Experiment gives InN (F-43m) a highest zone-centre phonon of 457 cm⁻¹ (film, Raman scattering). Calculations on wurtzite InN (P63mc) (+0.75% uniaxial strain along [1-100]) with PBEsol (remark: without LO-TO splitting) yield a highest Γ-point phonon frequency of 559 cm-1.
Calculations on rhombohedral Mg2PBr (R3m) with vdW-DF-cx (remark: doubtful) yield an orientationally averaged effective hole mass (harmonic average) of 0.396 m_e.
Calculations on tetragonal platinum digermanide (PtGe2) (I4/mmm) with r2SCAN yield a density of electronic states g(E) within roughly 0.2 eV on either side of the Fermi level of 0.529 states/eV per atom and an average band velocity magnitude at E_F of 6.390 10⁵ m/s.
Experiment gives SiC (cubic, F-43m) a smallest direct gap of 6.0 eV (300 K). Calculations on 4H-SiC (P63mc) (started as P63mc) with LAK yield a calculated lowest direct bandgap of 4.257 eV.
Calculations on tetragonal Sr2ZrTiO6 (P4/mmm) (5 GPa) with PBE yield a cell length a of 5.665 angstrom, a c lattice constant of 4.037 angstrom, a ρ_calc of 5.258 g/cm3, an average nearest-neighbour interatomic distance of 2.144 angstrom and an average nearest-neighbor distance at the 12-coordinate Sr site of 2.840 angstrom.
Calculations on trigonal Hf3Ta3Al2C4 (P3m1) with r2SCAN yield a density of electronic states g(E) within roughly 0.4 eV on either side of the Fermi level of 0.280 states/eV per atom.
Calculations on tetragonal La2CuIn (P4/mmm) with MACE-MPA-0 (machine-learned potential) yield a volume per atom of 27.5 Å³/atom.
With PBEsol, we obtain for trigonal CrTi4NbN6 (P-3m1) (-1% [0001] uniaxial strain) a cell length a of 2.996 angstrom, a c lattice constant of 14.37 angstrom, a ρ_calc of 6.249 g/cm3, an average nearest-neighbour interatomic distance of 2.090 angstrom, a distance from chromium to the closest atom in its first coordination shell of 2.046 angstrom and a longest Cr bond length in the first coordination shell of 2.046 angstrom.
With PET-MAD-S 1.6 (machine-learned potential), we obtain for CsRbLiInCl6 (F-43m) a G_VRH of 14.53 GPa, a polycrystalline Young's modulus (Hill) of 36.45 GPa, a C11 of 39.46 GPa, a C12 of 17.29 GPa and a C44 of 17.42 GPa.
Calculations on orthorhombic SnGe2SiO8 (Pmmm) ((001)-plane biaxial strain: -1.5%) with PBE yield a lowest ω_opt(Γ) (< 0 if imaginary) of 78.30 cm-1, an orientationally averaged electronic relative permittivity ε_r,∞ of 4.210 and a polarization-averaged long-wavelength refractive index of 2.052.
With RPBE, we obtain for HfTeF2 (P4/mmm) a C44 of 21.19 GPa, a Poisson's ratio from the Hill-averaged bulk and shear moduli of 0.285, a longitudinal wave speed c_L in a polycrystal of 4.608 km/s, a transverse acoustic velocity v_T in polycrystalline form of 2.527 km/s and an elastic-constant Debye temperature T_D of 287.8 K.
Calculations on monoclinic CdZnTe2 (Cm) (+3% biaxial strain parallel to (001), zero out-of-plane strain) with HSE06@PBE yield a calculated lowest direct bandgap of 1.370 eV.
In experiments on SnO2 (Pbcn), a = 4.714, b = 5.727, c = 5.214 Å (powder, X-ray diffraction, on the paper's own axes). In experiments on SnO2 (P42/mnm), the density is 6.95 g/cm³ (298 K). With r2SCAN, we obtain for α-PbO2-type stannic oxide (Pbcn) a cell length a of 4.739 angstrom, a b-axis length of 5.754 angstrom, a c lattice constant of 5.248 angstrom, a ρ_calc of 6.996 g/cm3 and an average nearest-neighbour interatomic distance of 2.038 angstrom.
With LDA, we obtain for monoclinic Cs2Ge2Cl3Br3 (Cm) ((001)-plane biaxial strain: +2.4%) an electron band mass of 0.12 m_e.
With PBEsol, we obtain for orthorhombic Ti3VO8 (Cmmm) a longest V bond length in the first coordination shell of 1.939 angstrom.
With PBEsol+D3, we obtain for monoclinic In4NPAs2 (Pm) (+2.4% strain along [010], no Poisson relaxation) an energy difference ΔE with respect to the unstrained lattice of 4.650 meV atom⁻¹ and a uniaxial stress (tension positive) of 2.541 GPa.
Calculations on rhombohedral Ti3V2CN4 (R-3m) (-2.4% [11-20] uniaxial strain) with LDA yield a volume per atom of 8.7 Å³/atom.
Calculations on a 2D sheet of TiSTe (under an in-plane biaxial strain of +2%) with r2SCAN (remark: doubtful: the gap is so narrow that the bands may be crossed or inverted) yield a calculated lowest direct bandgap of 0.471 eV.
Calculations on IrPtNi2Si4 (Pm) (+1.2% biaxial strain in the (100) plane) with RPBE yield a density of electronic states g(E) within roughly 0.2 eV on either side of the Fermi level of 0.307 states/eV per atom.
In the lab, BaSi (Cmcm) shows a formation enthalpy of -100 kJ/mol (give or take 0.03, by Knudsen effusion). With rSCAN, we obtain for orthorhombic barium monosilicide (BaSi) (Cmcm) (remark: doubtful: it includes the strain energy of another functional's geometry) an enthalpy of formation of -0.49 eV/atom.
Calculations on a 2D sheet of antimony oxysulfide (Sb2OS2) (uniaxial ΔL/L_0 = +1.2% along the in-plane direction orthogonal to a shortest lattice vector) with r2SCAN yield an in-plane lateral strain of -0.173 %.
Experiment gives PdTe2 (P-3m1) a volume of 23.90 Å³/atom (113 K, diffraction). With rev-vdW-DF2, we obtain for PdTe2 (P63/mmc) a volume per atom of 25.7 Å³/atom.
Measurements on AlP (F-43m) find a band gap of 2.52 eV (0 K, indirect). With PBE, we obtain for wurtzite aluminium phosphide a calculated band gap of 1.96 eV.
Calculations on antiperovskite Fe3RhN (Pm-3m) ((001)-plane biaxial strain: +1%) with PBEsol yield a density of electronic states g(E) within roughly 0.2 eV on either side of the Fermi level of 1.071 states/eV per atom, a spin polarization near the Fermi level of -19.45 %, a largest single-site spin moment (m_max) of 2.453 Bohr magnetons, an energy difference ΔE with respect to the unstrained lattice of 2.654 meV atom⁻¹ and a mean in-plane stress σ_∥ (positive = tensile) of 3.940 GPa.
Calculations on orthorhombic WMo2Si6 (C222) ((010)-plane biaxial strain: +1.5%) with PBEsol yield an energy difference ΔE with respect to the unstrained lattice of 9.308 meV atom⁻¹ and a mean in-plane stress σ_∥ (positive = tensile) of 7.434 GPa.
Calculations on tetragonal Hg5Se2Te3 (I-4m2) with PET-OMAD-S (machine-learned potential) yield a lowest ω_opt(Γ) (< 0 if imaginary) of 12.29 cm-1.
With MACE-MPA-0 (machine-learned potential), we obtain for delta′-niobium mononitride (+1% [0001] uniaxial strain) (remark: without LO-TO splitting) a highest Γ-point phonon frequency of 601 cm-1.
With LDA, we obtain for tetragonal Fe5PtNi4 (P4/mmm) (+5.4% shear deformation between [100] and [001]) a net spin moment of 1.56 μB/atom.
With PBE, we obtain for tetragonal GeInSbS4 (I-4m2) a volume per atom of 22.7 Å³/atom.
Calculations on hexagonal TaWSe4 (P-6m2) with PBE+D3(BJ) yield a volume per atom of 20.5 Å³/atom.
Calculations on CuAu-ordered Ga2AsSb (+0.5% [001] uniaxial strain) with PBE yield a ⟨ε_⊥⟩ of -0.148 %.
In experiments on unstrained LiGe2N3 (Cmc21), the band gap is 3.9 eV (powder, diffuse reflectance). Calculations on orthorhombic LiGe2N3 (Cmc2_1) (constrained to the LiSi2N3 lattice) with LDA yield a calculated lowest direct bandgap of 3.645 eV.